{"compound": "rhombohedral HfMnCu3Zn", "space_group": "R3m, #160", "method": "r2SCAN", "remark": "not the ground state", "volume [Å³ per atom]": 14.0}
{"compound": "triclinic ordered LiIn0.5Al0.5Se0.5S1.5", "space_group": "P1, #1", "system": "under biaxial strain of +0.8% in the (001) plane", "method": "HSE06", "lattice constant a [Å]": 5.726, "lattice constant b [Å]": 5.784, "lattice constant c [Å]": 6.704, "density [g/cm³]": 3.092, "mean distance to the nearest neighbour [Å]": 2.352, "shortest distance from Li to its first shell of neighbours [Å]": 2.436}
{"compound": "AlB2-type YSi2", "system": "+3.6% [1-100] uniaxial strain", "method": "r2SCAN", "lowest optical phonon at the zone centre (negative if imaginary) [cm⁻¹]": 132.6}
{"compound": "tetragonal AlN", "space_group": "P42/mnm, #136", "system": "under biaxial strain of +1% in the (110) plane", "method": "PBEsol", "energy relative to the unstrained cell [meV/atom]": 2.815, "mean in-plane stress, positive in tension [GPa]": 4.204}
{"compound": "hexagonal Mo4ZnGaC2", "space_group": "P-6m2, #187", "method": "HSE06", "density of states within about 0.2 eV of the Fermi level [states/eV per atom]": 0.348}
{"compound": "BaAs2O4", "space_group": "R-3m", "method": "SevenNet-0+D3(BJ) (machine-learned potential)", "volume [Å³ per atom]": 17.4}
{"compound": "orthorhombic BaYCuS3", "space_group": "Cmcm, #63", "system": "+1.12% shear deformation between [001] and [010]", "method": "PBEsol", "remark": "without LO-TO splitting", "top optical phonon [cm⁻¹]": 320}
{"compound": "trigonal NaTlS", "space_group": "P3m1, #156", "method": "N12", "remark": "without LO-TO splitting", "top optical phonon [cm⁻¹]": 201}
{"compound": "hexagonal Nb5CN4", "space_group": "P-6m2, #187", "method": "HSE06", "remark": "doubtful: it includes the strain energy of another functional's geometry", "energy of formation [eV per atom]": -1.09}
{"compound": "hexagonal HfTaCSb", "space_group": "P63mc, #186", "method": "r2SCAN", "volume [Å³ per atom]": 16.5}
{"compound": "orthorhombic CoPt3Si8", "space_group": "Cmmm, #65", "method": "PBEsol", "remark": "without LO-TO splitting", "top optical phonon [cm⁻¹]": 419}
{"compound": "tetragonal Al3P2As", "space_group": "P-4m2, #115", "method": "GFN1-xTB (tight binding)", "lowest optical phonon at the zone centre (negative if imaginary) [cm⁻¹]": 54.74}
{"compound": "Bi2OS2", "space_group": "C2/m", "method": "r2SCAN+D3(BJ)", "lattice constant a [Å]": 10.98, "lattice constant b [Å]": 4.107, "lattice constant c [Å]": 10.56, "density [g/cm³]": 7.102, "mean distance to the nearest neighbour [Å]": 2.402, "β of the conventional cell [°]": 102.1}
{"compound": "Cd2SnO4", "space_group": "Pbam", "system": "+1.5% uniaxial strain along [001]", "method": "r2SCAN", "remark": "without LO-TO splitting", "top optical phonon [cm⁻¹]": 607}
{"compound": "hexagonal AgTi5", "space_group": "P-6m2, #187", "method": "HSE06", "theoretical band gap [eV]": 0.00}
{"compound": "NaCa2TaO5", "space_group": "Immm", "method": "vdW-DF3-opt2", "lowest optical phonon at the zone centre (negative if imaginary) [cm⁻¹]": -92.32}
{"compound": "Ir2SnPb3", "space_group": "Pn-3m", "system": "+4.5% shear strain between [001] and [110]", "method": "PBEsol", "shear stress [GPa]": 0.825}
{"compound": "monoclinic LiO", "space_group": "C2/m, #12", "system": "-3.6% [010] uniaxial strain", "method": "PBEsol", "volume [Å³ per atom]": 8.7, "experimental value": "unstrained LiO (P63/mmc): volume 8.37 Å³/atom (diffraction)"}
{"compound": "monoclinic MgPb3Sn2Te6", "space_group": "C2/m, #12", "system": "at p = 2 GPa", "method": "PET-OMAD-S (machine-learned potential)", "volume [Å³ per atom]": 30.0}
{"compound": "La2Mn2O3Se2", "space_group": "I4/mmm", "method": "HSE06", "lowest optical phonon at the zone centre (negative if imaginary) [cm⁻¹]": 56.14}
{"compound": "rhombohedral CdInPSe", "space_group": "R3m, #160", "system": "with the lattice vectors of CdInPS", "method": "PBE0", "theoretical band gap [eV]": 2.05}
{"compound": "Mg6SiSn", "space_group": "Amm2", "method": "r2SCAN", "density of states within about 0.2 eV of the Fermi level [states/eV per atom]": 0.346}
{"compound": "orthorhombic Na2S3", "space_group": "Fdd2, #43", "method": "PET-OMat-S (machine-learned potential)", "remark": "without LO-TO splitting", "top optical phonon [cm⁻¹]": 460}
{"compound": "tetragonal HfCu6Ga", "space_group": "P4/mmm, #123", "method": "MS0", "density of states within about 0.2 eV of the Fermi level [states/eV per atom]": 0.490}
{"compound": "CdGeN2", "space_group": "I-42d", "method": "vdW-DF-cx", "volume [Å³ per atom]": 13.4}
{"compound": "monoclinic ordered Sn0.5Si0.5SSe", "space_group": "C2, #5", "method": "TASK", "theoretical smallest direct gap [eV]": 2.698}
{"compound": "tetragonal Ta3Mn", "space_group": "P4/mmm, #123", "method": "HSE06", "theoretical band gap [eV]": 0.00}
{"compound": "Mg9CdIn2", "space_group": "P-3m1", "method": "PBEsol", "volume [Å³ per atom]": 21.9}
{"compound": "CuZnHgBS4", "space_group": "I-4", "method": "MACE-MPA-0 (machine-learned potential)", "lowest optical phonon at the zone centre (negative if imaginary) [cm⁻¹]": 43.25}
{"compound": "orthorhombic NbW2C2N", "space_group": "Amm2, #38", "method": "HSE06", "theoretical band gap [eV]": 0.00}
{"compound": "trigonal ordered ZnS0.5Te0.5", "space_group": "P3m1, #156", "system": "+1% [11-20] uniaxial strain", "method": "Stillinger-Weber (force field)", "lowest optical phonon at the zone centre (negative if imaginary) [cm⁻¹]": 49.16}
{"compound": "trigonal CsGeP", "space_group": "P3m1, #156", "method": "r2SCAN", "remark": "doubtful", "mean electron mass [electron masses]": 0.32}